Computed values

Within MACE-MPA-0 (machine-learned potential), Ba2ZrPbO6 (P4/mmm) is found to have a volume per atom of 15.9 A^3/atom.

MgCdHgTe3 (P3m1) was studied in PBEsol, where its volume per atom equals 34.1 A^3/atom.

the bismuth yttrium oxide BiYO3 (Pmm2) was studied in PBE+D3(BJ), where its volume per atom equals 16.6 A^3/atom.

Ta2Nb2VMoN6 (P-6) (+1% uniaxial strain along [0001]) was studied in r²SCAN, where its volume per atom equals 11.1 A^3/atom.

cubic perovskite KPbBr3 (Pm-3m) was studied in PBEsol, where its volume per atom equals 40.2 A^3/atom.

the mercury zinc sulfide HgZn3S4 (P3m1) ((0001) biaxial strain, ε = -0.75%) was studied in PBE, where its volume per atom equals 21.5 A^3/atom.

Within rigid-ion Morse (force field), TiSiO4 (P63mc) is found to have a volume per atom of 20.0 A^3/atom.

Within LDA, AgSbF2Br2 (P4mm) ((001) biaxial strain, ε = +1%) (remark: doubtful: it relaxed to a cell whose proportions differ from the given one's by over 8%) is found to have a volume per atom of 18.2 A^3/atom.

Within LDA, MoVP2F2 (P-6m2) (remark: doubtful) is found to have a volume per atom of 13.2 A^3/atom.

the lead tin telluride PbSnTe2 (Pmma) ((001) biaxial strain, ε = -1%) was studied in PET-OMat-S (machine-learned potential), where its volume per atom equals 34.5 A^3/atom.

B2AsSb (P-4m2) was studied in RPBE+D3, where its volume per atom equals 16.1 A^3/atom.

Within PBEsol, fcc Au (P = 16 GPa) is found to have a volume per atom of 15.8 A^3/atom. In experiments on Au (Fm-3m) at ambient pressure, the volume is 16.88 Å³/atom (293 K, diffraction).